Calculated properties

crystal; space group; case; experimental value; theory; cell volume per atom [Å^3/atom]
Cd2Zn2SeS2Te; Cm, #8; -; -; DFT-PBEsol; 25
A15 Mo3Si; Pm-3n, #223; -; volume 14.64 Å³/atom (diffraction); HISS; 14
MgCO3; P321, #150; ε_[0001] = -1%, uniaxial; unstrained MgCO3 (R-3c): volume 9.30 Å³/atom (diffraction); MS0; 9
KIF2; P6_3/mmc, #194; -; -; PET-MAD-S 1.6 (machine-learned potential); 26
BaNaSF; P4/nmm, #129; -; -; MACE-MPA-0 (machine-learned potential); 23
Pb2AgLiI6; R3, #146; at p = 8 GPa; -; DFT-HSE06; 30
IrTiSc; P-62m, #189; -; -; OFR2; 18
MgSnTe2; R-3m; -; -; DFT-PBEsol; 29
Si4Ge3C; P-43m, #215; -; -; DFT-PBEsol; 18
TiWVC3; P3m1; +0.5% biaxial strain in the (10-10) plane; -; DFT-r2SCAN; 10
PtNiF6; R-3, #148; -; volume 12.00 Å³/atom (diffraction); DFT-r2SCAN; 12
ordered Mg0.75Cd0.25Te; P-43m, #215; -; -; r2SCAN-L; 34
K4Rb4SeS3; Pm, #6; -; -; r2SCAN+D3(BJ)-ATM; 33
pyrite-type PbO2; -; -; PbO2 (P42/mnm): volume 13.88 Å³/atom (diffraction); WC; 13
Cu3TaS3Se; R3m; -; -; DFT-PBEsol; 20
LaPt2GaGe; I4mm; -; -; DFT-r2SCAN; 20